Compound, Symmetry, System, Theory, Remark, Result, experimental value
LaGe₂TaO₈, I4̄m2, -, PBE, -, cell volume per atom 13.1 Å3/atom, -
BeZn₃S₃Se, R3m, "(112̄0)-oriented surface, 9.4-Å-thick slab", PET-MAD-S 1.6 (machine-learned potential), -, surface energy 0.41 J m⁻², -
IrO₂, P4₂/mnm, "(001)-oriented surface, 7.9-Å-thick slab", PBEsol, -, surface energy 2.83 J m⁻², -
Ba₂ZnO₃, C2/c, "(001)-oriented surface, 12.4-Å-thick slab", rigid-ion Morse (force field), -, surface energy 0.91 J m⁻², -
Co2NiSi6, P-3m1, "As substituting for Si (next to 1 Co and 3 Ni), 1 in 24", r2SCAN, -, "near-Fermi-level density of states (DOS, window half-width ≈ 0.4 eV) 0.214 states/eV per atom", -
ordered MoSe₀.₅Te₁.₅, P3m1, "arsenic at the tellurium position (AsTe) (site 1 of 3), site fraction 1/12", rev-vdW-DF2, -, substitution energy E_sub 0.58 eV, -
Ag₃AsS₃, R3c, "neutral arsenic vacancy (VAs), 28-site supercell", PBEsol, -, mean radial shift ⟨Δr⟩ of the defect's first neighbours (negative if inward) -0.330 Å; largest displacement of a host atom 1.293 Å, -
Cs₂IrCl₆, Fm3̄m, "(111)-oriented surface, 5.8-Å-thick slab", PBE, doubtful: it includes the strain energy of another functional's geometry, surface energy 0.08 J m⁻², -
LiNO₃, R3̄c, -, PBEsol, -, cell length a 4.688 Å; lattice constant c 14.89 Å, "a = 4.692, c = 15.206 Å (calcite type (NaNO3 structure), hexagonal cell, 293 K)"
WMoS₂Te₂, P6̄m2, "neutral tungsten vacancy (VW), 24-site supercell", PBE, "doubtful: the moment doesn't fit the electron count, so bands are partly filled on this k-mesh", total magnetic moment per cell 1.191 μB; largest local spin magnetic moment μ_spin 0.143 μB, -
HfSnTeSSe₂, -, two-dimensional crystal, LDA, doubtful: it includes the strain energy of another functional's geometry, E_form -0.68 eV/atom, -
InGaPSb, R3m, "(112̄0)-oriented surface, 8.5-Å-thick slab", PBE+D3, -, E_vac − E_CBM 3.90 eV, -
In2PAs, R3m, "(11-20) surface, 4.3 Å film", PBE+D4, -, valence band maximum below the vacuum level 5.22 eV, -
Nb₂AlC MAX phase, -, "(101̄0)-oriented surface, 10.8-Å-thick slab", r2SCAN, -, work function Φ 4.06 eV, -
TaW, Cmme, "(010)-oriented surface, 4.6-Å-thick slab", PBEsol, -, surface energy 3.10 J m⁻², -
ScInO₃, R3c, -, LDA, -, static k value 15.6, -
WSTe, P3̄m1, "arsenic at the tellurium position (AsTe), ε_biaxial = -2.25%, strain plane (0001) in the ordered-cell basis, doping level 1/8", PET-OMat-S+D3(BJ) (machine-learned potential), -, substitution energy E_sub -0.21 eV, -
InP, -, "(110)-oriented surface, 16.8-Å-thick slab", PBEsol+D3(BJ), -, E_vac − E_CBM 4.36 eV, "electron affinity = 4.4 eV ((110) face, derived from the photoelectric threshold)"
TiTaRu₂, P4/mmm, "(110)-oriented surface, 6.5-Å-thick slab", r2SCAN, -, mean NN distance 2.643 Å; geometric slab thickness excluding atomic radii 4.500 Å; shortest interatomic contact 2.586 Å, -
ScOs2, P63/mmc, -, PBEsol, -, "near-Fermi-level density of states (DOS, window half-width ≈ 0.4 eV) 0.895 states/eV per atom", -
Al3P2As, Imm2, -, PBEsol, -, cell volume per atom 21.3 Å3/atom, -
CrSiTeS₂, -, two-dimensional crystal, HSE06, not the ground state, largest local spin magnetic moment μ_spin 3.230 μB, -
NbReSi, P-62m, -, PBEsol, -, "near-Fermi-level density of states (DOS, window half-width ≈ 0.2 eV) 0.707 states/eV per atom", -
B2 MgAu, Pm3̄m, "neutral magnesium vacancy (VMg), 32-site supercell", PBEsol, -, mean radial shift ⟨Δr⟩ of the defect's first neighbours (negative if inward) -0.025 Å; largest displacement of a host atom 0.047 Å, -